formula & symmetry & system & theory & remark & result & experiment \\
\hline
inverse spinel Mg2TiO4 & Imma & +3% biaxial strain in the (010) plane & DFT (PBEsol) & - & unit cell dimension a 6.108 Å; lattice constant b 5.869 Å; lattice constant c 8.727 Å; calculated density 3.407 g/cc; average nearest-neighbour interatomic distance 1.987 Å; shortest Mg nearest-neighbour distance 1.977 Å & unstrained Mg2TiO4 (Fd-3m): density = 3.52 g/cm³ (293 K) \\
C20H19NO4 & P-1 & -3.6% biaxial strain parallel to (010), zero out-of-plane strain & HSE06+D3(BJ) & - & computed E_g^dir 2.674 eV & - \\
C11H6ClO3P & P-1 & - & PET-MAD-S 1.6+D3(BJ) (machine-learned potential) & - & minimum optical phonon frequency ω_min at the Γ point (imaginary modes negative) 41.78 cm⁻¹ & - \\
TaNi7 & C2/m & magnetic ordering: ferromagnetic & DFT (r2SCAN) & - & E_f -0.13 eV/atom & - \\
GeSiCSn & Pmm2 & - & DFT (r2SCAN) & - & E_f 0.47 eV/atom & - \\
ZrPt2S2Se4 & P3m1 & - & r2SCAN+D3(BJ) & - & computed energy band gap 0.26 eV & - \\
MgYRh2Sn2 & P-3m1 & - & MS0 & - & computed energy band gap 0.00 eV & - \\
Zr2SnP & P6_3/mmc & - & DFT (r2SCAN) & - & E_f -1.07 eV/atom & - \\
Sc2V3Cu & R-3m & - & PET-OMat-S (machine-learned potential) & - & G_Hill 32.27 GPa; Hill-averaged Young's modulus 86.60 GPa; C11 128.7 GPa; C12 82.03 GPa; C13 61.06 GPa; C33 154.5 GPa & - \\
Ag2Si3 & P-3m1 & in the Pt2Si3 lattice & DFT (r2SCAN) & - & average nearest-neighbour interatomic distance 2.493 Å; mean bond length between the Ag site and its 7 nearest neighbours 2.562 Å & - \\
CrGaBr2F & P4/mmm & opposite spins on successive (110) layers & hybrid DFT (HSE06) & doubtful: it includes the strain energy of another functional's geometry & E − E(FM start) -22.98 meV per Cr atom & - \\
Ba3Ga3Si2SbO14 & P321 & - & hybrid DFT (HSE06) & - & computed E_g^dir 5.468 eV & - \\
CdBi2S4 & R-3m & uniaxial strain ∥ [1-100]: +1.5% & r2SCAN+D3(BJ) & - & average electron effective mass 0.24 m_0 & - \\
ZrGeSi2O8 & P3 & - & DFT (r2SCAN) & - & volume per atom 18.7 A^3/atom & - \\
Ba3In2O6 & I4/mmm & -1.6% biaxial strain parallel to (001) & PBEsol+D3 & - & computed energy band gap 1.00 eV & unstrained Ba3In2O6 (tetragonal, I4/mmm): band gap = 2.8 eV (powder) \\
PoPBr & P3m1 & - & rev-vdW-DF2 & - & E_f -0.18 eV/atom & - \\
Ba3CaGe2O8 & P-3m1 & - & hybrid DFT (HSE06) & - & computed energy band gap 6.02 eV & - \\
ordered Zr0.125Ti0.875S & P-6m2 & - & PET-MAD-S 1.6 (machine-learned potential) & - & G_Hill 78.57 GPa; Hill-averaged Young's modulus 193.8 GPa; C11 193.8 GPa; C12 65.42 GPa; C13 81.97 GPa; C33 257.6 GPa & - \\
Ti2Ru4Ni2Al3Si & I4mm & -2% biaxial strain parallel to (001) & DFT (PBEsol) & - & mean density of states in a window of roughly ±0.4 eV centred on E_F 0.430 states/eV per atom; E_strain 14.71 meV atom⁻¹; ⟨σ_∥⟩ (tension positive) -8.972 GPa & - \\
ordered In0.5Ga0.5Se & P4/mmm & - & optPBE-vdW & - & mean density of states in a window of roughly ±0.2 eV centred on E_F 0.440 states/eV per atom; average band velocity magnitude at E_F 7.436 10⁵ m/s; G_Hill 17.01 GPa; Hill-averaged Young's modulus 45.77 GPa; C11 68.54 GPa; C12 33.01 GPa & - \\
CuBSSe & Cc & at 4 GPa & DFT (PBEsol) & - & harmonic average of the effective mass of holes over crystal directions 0.341 m_0 & - \\
B2 TiAu & - & - & DFT-LDA & doubtful & mean density of states in a window of roughly ±0.2 eV centred on E_F 1.763 states/eV per atom & - \\
MgZrIrRh & P-42m & - & DFT-LDA & - & mean density of states in a window of roughly ±0.4 eV centred on E_F 0.333 states/eV per atom & - \\
VNi5 & Cmmm & uniaxial strain ∥ [001]: +1.5% & DFT (PBEsol) & - & mean density of states in a window of roughly ±0.2 eV centred on E_F 1.070 states/eV per atom; E_strain 1.389 meV atom⁻¹; uniaxial stress (tension positive) 2.838 GPa & - \\
Ir3CuZn4 & Cmcm & - & PET-OMat-S (machine-learned potential) & - & E_f -0.17 eV/atom & - \\
ReCr8 & I4/mmm & - & DFT (PBEsol) & - & E_f 0.01 eV/atom & - \\
Sc5As4S & I4/mmm & - & PET-OMat-S (machine-learned potential) & - & volume per atom 20.1 A^3/atom & - \\
CoCu2Al4 & R-3m & - & DFT (PBEsol) & - & unit cell dimension a 2.753 Å; lattice constant c 42.51 Å; calculated density 5.246 g/cc; average nearest-neighbour interatomic distance 2.508 Å & - \\
CaS & P6_3/mmc & - & hybrid DFT (HSE06) & - & calculated density 2.119 g/cc; average nearest-neighbour interatomic distance 2.777 Å; unit cell dimension a 4.809 Å; lattice constant c 5.645 Å; mean bond length between the Ca site and its 4 nearest neighbours 2.788 Å & CaS (cubic, Fm-3m): density = 2.59 g/cm³ (298 K) \\
Co3PtCu4 & P2/m & -0.8% biaxial strain parallel to (001) & PBEsol+DMFT & - & maximum long-time d-shell magnetic moment in the paramagnetic phase 1.279 μB; highest instantaneous on-site magnetic moment of the d electrons 1.755 μB; mass enhancement factor 3.538 & - \\
Lu3GeS2 & C2/c & - & DFT (PBEsol) & - & volume per atom 20.2 A^3/atom & - \\
TaW2Ti4Cr2 & C2/m & - & DFT (PBEsol) & - & mean density of states in a window of roughly ±0.2 eV centred on E_F 1.291 states/eV per atom; G_Hill 53.34 GPa; Hill-averaged Young's modulus 146.0 GPa; polycrystalline Poisson's ratio ν (Hill average) 0.368; longitudinal sound speed in the polycrystalline material 4.973 km/s; polycrystalline shear wave velocity 2.270 km/s & - \\